Compound; Symmetry; Case; Theory; Result; experiment
HfTaC2; R-3m, no. 166; -; DFT (r2SCAN); "logarithmic mean energy of the phonons that couple in r2SCAN 27.9 meV; London penetration depth without defects in r2SCAN 38 nm; coherence length without defects in r2SCAN 200 nm; spread of the superconducting gap over the Fermi surface in r2SCAN 31 %; product of λ and the phonons' mean square energy in r2SCAN 1215 meV²"; -
La2Ni3Ga; P6_3/mmc, no. 194; -; DFT (r2SCAN); volume 20.2 Å³/atom; -
L21 Co2MnGa; -; -; DFT (r2SCAN); formation energy -0.22 eV/atom; formation enthalpy -120 kJ/mol (powder, 298 K, high-temperature direct synthesis calorimetry)
Sr2Sb2O7; Imma; -; HSE06 with spin-orbit coupling where it matters, over all directions; electron effective mass 0.34 m_e; -
La5Mo2O12; C2, no. 5; -; Boltzmann equation in r2SCAN+U; "share of the lattice thermal conductivity that is tunnelling between modes at 300 K by the Boltzmann equation in r2SCAN+U 10.51 %; mean width of the phonons, as a share of their frequency, at 300 K by the Boltzmann equation in r2SCAN+U 2.82 %"; -
Sr2VCl6; P21/c; -; r2SCAN+U; "calculated least direct gap 3.38 eV; calculated band gap with spin-orbit coupling 3.33 eV"; -
ordered ZnSe0.75S0.25; P-43m, no. 215; temperature: 600, bands: hse06, carriers: holes, doping: 19; AMSET without the carriers' screening of phonons (r2SCAN's bands fitted to HSE06's, with spin-orbit coupling); "Seebeck coefficient with 10¹⁹ holes per cm³ at 600 K by AMSET 412 μV/K; peak power factor with holes at 600 K by AMSET 11.7 μW/(cm K²); peak power factor with holes at 600 K by AMSET along the best axis 11.7 μW/(cm K²); ratio of the best axis's peak power factor with holes at 600 K by AMSET to the worst axis's at that doping 1.0; peak figure of merit with holes at 600 K for an assumed lattice 0.46"; -
SmZnGe; P63/mmc; -; DFT (r2SCAN); phonon-limited resistivity at 300 K along the best direction in r2SCAN 31.57 μΩ cm; -